According to LDA, Hf2 Se4 Te2 Zr1 [P3̄m1] (+1.5% (0001) biaxial strain, out-of-plane dimension fixed) has a density of electronic states g(E) within roughly 0.2 eV on either side of the Fermi level of 0.160 states/eV per atom.

At the LDA level, C1 O2 [Pbcn] (at 6 GPa) (remark: doubtful) shows a directionally averaged hole effective mass (harmonic mean) of 2.027 mₑ.

According to PBEsol, Bi3 Ni1 Pt1 [P2₁/m] (under uniaxial strain of +1.5% in the [001] direction, other dimensions fixed) has a density of electronic states g(E) within roughly 0.2 eV on either side of the Fermi level of 0.504 states/eV per atom, an elastic strain energy of 1.566 meV/atom and a σ_uniaxial (tensile > 0) of 1.505 GPa.

At the SevenNet-0 (machine-learned potential) level, Au2 Pt1 Sc1 [P4/mmm] shows a K_0 of 143 GPa.

According to PBEsol, ordered Mg₀.₂₅Zn₀.₅Hg₀.₂₅Se [I4̄] has a mean atomic volume of 24.8 A^3/atom.

According to HSE06, AlGaSSe2 [Imm2] has a crystal density of 3.449 g/cm³ and a mean nearest-neighbor separation of 2.296 Å.

According to HSE06, Cr1 F6 In1 [R3̄] has a magnetization M of 0.38 μ_B/atom.

At the GW (G0W0@PBE) level, tetragonal BiOBr [P4/nmm] shows a calculated energy band gap of 3.18 eV. Experiment gives it a band gap of 2.8 eV (matlockite (PbFCl type), approximate).

According to MS0, As4 Zr3 [I4̄3d] has a density of electronic states g(E) within roughly 0.4 eV on either side of the Fermi level of 0.223 states/eV per atom.

According to HSE06, Ga1 Sb2 Se1 [C2/m] has a calculated energy band gap of 0.67 eV.

At the MACE-MPA-0+D3(BJ) (machine-learned potential) level, PbBiTe3 [P-31m] (remark: doubtful: it relaxed to a cell whose proportions differ from the given one's by over 8%; without LO-TO splitting) shows a highest optical phonon frequency at Γ of 132 cm⁻¹.

At the r2SCAN level, As1 C1 Co2 Cr4 [P3̄m1] shows an elastic constant C33 of 414.0 GPa, an elastic constant C44 of 88.86 GPa, a Poisson's ratio (Hill) of 0.362, a speed of sound (longitudinal, polycrystalline) of 6.411 km/s, a transverse sound velocity v_t of the polycrystalline aggregate of 2.983 km/s and an elastic Debye temperature θ_D of 450.0 K.

At the r2SCAN level, Ba2 O1 Sn2 Y2 [I4/mmm] shows a 589 nm reflectivity of 39.81 %, an optical constant n at 589 nm of 3.102, an imaginary part of the refractive index at 589 nm of 1.946, an optical constant n at 193 nm of 1.267 and an imaginary part of the refractive index at 193 nm of 1.933.

According to LDA, Sb1 Sc2 Se1 [Pmmn] (remark: doubtful: it includes the strain energy of another functional's geometry) has an E_f of -1.34 eV atom⁻¹.

At the OFR2 level, Al3 B1 N3 Sb1 [Amm2] shows a mean atomic volume of 13.1 A^3/atom.

At the PBEsol level, Ta3Nb2Rh [P4/mmm] shows a mean atomic volume of 16.9 A^3/atom.

According to SevenNet-l3i5 (machine-learned potential), ordered PdSi₀.₂₅Ge₀.₇₅ [Pmm2] has a mean atomic volume of 20.7 A^3/atom.

According to rVV10, C₈H₁₂S₄ [P1̄] (at 1.5 GPa) has a directionally averaged hole effective mass (harmonic mean) of 2.195 mₑ.

According to revTPSS, Br1 Ca3 Cl2 Sb1 [P4/mmm] has an E_f of -1.89 eV atom⁻¹.

At the r2SCAN level, YScO3 [Pnma] shows a median of the energy distribution of optical transitions of 8.865 eV.

At the HISS level, CS2 [Cmce] shows an electron effective mass m* of 1.32 mₑ.

According to HSE06, theta-Al₂Cu ((100) plane strained biaxially by +2.4%) has a mean atomic volume of 15.1 A^3/atom. When unstrained Al2Cu (I4/mcm) is measured, the volume is 14.96 Å³/atom (diffraction).

According to PET-OMat-S (machine-learned potential), Cu2 Mo1 Ti3 [P3̄m1] has an E_f of -0.10 eV atom⁻¹.

At the LAK level, Bi1 O6 Os1 Sr2 [R3̄] (cell parameters taken from Ba₂OsBiO₆) (remark: doubtful: the run may have ended in a false, metastable or unconverged electronic or spin state) shows a magnetization M of 0.00 μ_B/atom.

At the PBEsol level, Co1 Mo1 Ru1 [Amm2] ((001) plane strained biaxially by -0.5%) shows a density of electronic states g(E) within roughly 0.2 eV on either side of the Fermi level of 0.965 states/eV per atom, an elastic strain energy of 1.109 meV/atom and a ⟨σ_∥⟩ (tension positive) of -2.828 GPa.

According to DD-PBE0, Al5 As1 Ga1 N5 [P1] ((001) plane strained biaxially by +2.4%) has a calculated lowest direct band-gap energy E_dir of 2.000 eV.

At the r2SCAN level, ordered CaNbSn₀.₅Ge₀.₅ [Cmcm] (uniaxial [010] strain of +1%) shows a mean atomic volume of 23.7 A^3/atom.

At the HSE06+D3(BJ) level, C34H20F4O2 [P-1] (at 3 GPa) shows a lowest zone-center optical phonon frequency (negative if imaginary) of 66.82 cm⁻¹.

According to PET-OMAD-S (machine-learned potential), Ge1 Nb1 O4 [Cmmm] has a mean atomic volume of 10.5 A^3/atom.

According to LDA, N1 Rb3 [Pm3̄m] has a mean atomic volume of 45.9 A^3/atom.

At the r2SCAN level, Bi3 Co1 Cu1 [P6₃mc] shows a crystal density of 10.94 g/cm³, a mean nearest-neighbor separation of 2.714 Å, a length of lattice vector a of 4.445 Å, a lattice parameter c of 13.30 Å and an average first-shell bond length around the Bi site of 2.820 Å.

At the PBEsol level, Al2 Ga3 N4 Sb1 [Cm] ((001) plane strained biaxially by +1%) (remark: doubtful) shows an elastic strain energy of 1.756 meV/atom.